Experimentally, KF (Fm-3m) has a static permittivity of 5.5 (table mostly at 300 K). cubic KF (No. 225) was studied in BLYP, where its static εr equals 6.5. In experiments on Ca(In0.5Nb0.5)O3 (alloy, perovskite), the static permittivity is 30 (ceramic, microwave frequency). Within PBE+D3, Ca2InNbO6 (P21/c) is found to have a static εr of 29.4. In experiments on MnWO4 (P2/c), the static permittivity is 19.7 (polycrystal, 298 K). hübnerite (MnWO₄) was studied in r²SCAN, with HSE06's ε∞, where its static εr equals 15.5. Measurements on CsBr (Pm-3m) find a static permittivity of 6.38 (4.2 K). Within revPBE+D3, CsCl-type CsBr is found to have a static εr of 8.5. Experimentally, AgCl (Fm-3m) has a static permittivity of 12.3 (cerargyrite). Within B3LYP, rock-salt AgCl (No. 225) is found to have a static εr of 17.6. In the lab, Bi2ZnB2O7 (Pba2) shows a static permittivity of 18.3 (orthorhombic, single crystal, 298 K, component eps33, constant stress). orthorhombic Bi₂ZnB₂O₇ (No. 32) was studied in r²SCAN+D4, where its static εr equals 19.3. In experiments on NaBrO3 (P213), the static permittivity is 5.7 (298 K, unclamped, at 1 kHz). Within revPBE+D3, cubic NaBrO₃ (No. 198) is found to have a static εr of 6.1. In experiments on BaS (Fm-3m), the static permittivity is 11.3. rock-salt BaS (Fm-3m) was studied in B3LYP, where its static εr equals 13.8. Experimentally, TeO2 (P41212) has a static permittivity of 23.4 (single crystal, 298 K). Within HSE06, alpha-TeO₂ is found to have a static εr of 19.3. In experiments on BiTaO4 (phase not stated), the static permittivity is 43.5 (ceramic, at microwave frequency). orthorhombic BiTaO₄ (No. 52) was studied in PBE+D3, where its static εr equals 57.2. In experiments on RbMnF3 (Pm-3m), the static permittivity is 7.1 (single crystal, infrared reflectivity at room temperature). perovskite RbMnF₃ was studied in PBEsol, where its static εr equals 9.7. As measured, KZnF3 (Pm-3m) has a static permittivity of 8.6 (single crystal, infrared reflectivity at room temperature). Within r²SCAN, perovskite KZnF₃ is found to have a static εr of 8.2. Experiment gives Ca2Mg5Si8O22(OH)2 (C2/m) a static permittivity of 7.6 (tremolite). tremolite Ca₂Mg₅Si₈O₂₂(OH)₂ was studied in r²SCAN+D4, where its static εr equals 6.5. As measured, CaO (Fm-3m) has a static permittivity of 11.8 (NaCl type). Within HSEsol, rock-salt CaO is found to have a static εr of 13.4. In the lab, SrCl2 (Fm-3m) shows a static permittivity of 9.2 (at 3.75 MHz). Within HSEsol, fluorite-type SrCl₂ is found to have a static εr of 7.3. Experimentally, BaEr2CuO5 (Pnma) has a static permittivity of 13.5 (ceramic, at 11 GHz). orthorhombic BaEr₂CuO₅ (No. 62) was studied in revPBE+D3, where its static εr equals 20.1. Within RPBE, monoclinic Bi₂MoO₆ (No. 14) (remark: it relaxed far from the starting structure) is found to have a static εr of 23.4. Within r²SCANh, KTP-type TlTiO(PO₄) is found to have a static εr of 23.2. Experimentally, GaP (F-43m) has a static permittivity of 11.1 (zincblende, 300 K). zinc-blende GaP (No. 216) was studied in PBE0, where its static εr equals 10.8. When BaWO4 (I41/a) is measured, the static permittivity is 8.4 (powder, microwave permittivity measurement). Within PBEsol, scheelite-type BaWO₄ (No. 88) is found to have a static εr of 9.4. Measurements on BaSO4 (Pnma) find a static permittivity of 7.63 (principal axis III). baryte (BaSO₄) was studied in B3LYP, where its static εr equals 14.6. Experiment gives B4C (rhombohedral, R-3m) a static permittivity of 10. Within revPBE+D3, monoclinic B₄C (No. 8) is found to have a static εr of 8.3. In experiments on Li2CO3 (C2/c), the static permittivity is 4.9 (291 K, at 0.2 MHz). monoclinic Li₂CO₃ was studied in r²SCAN0, where its static εr equals 5.1. When BaTi5O11 (P21/c) is measured, the static permittivity is 41 (ceramic, microwave frequency, hot pressed at 1050 C). Within HSE06+D3, monoclinic BaTi₅O₁₁ (No. 14) is found to have a static εr of 40.0.